evGW@r²SCAN run on Na2LaBiTeS3 (space group Pm), +0.5% uniaxial strain along [001] finished: calculated energy gap = 3.1 eV
PBE0 run on tetragonal barium metaplumbate, -2% biaxial strain in the (100) plane finished: calculated minimum vertical band gap = 1.113 eV, E(ε) − E(0) = 9.421 meV/atom, mean biaxial stress (tension positive) = -5.063 GPa
GGA-PBEsol run on galena (PbS) (space group Fm-3m), -2% biaxial strain in the (111) plane finished: V/N = 25 A^3/atom; vs observed: unstrained PbS (Fm-3m): volume 25.86 Å³/atom (120 K, diffraction)
r²SCAN run on Ti5Ir (space group Cmmm) finished: V/N = 16 A^3/atom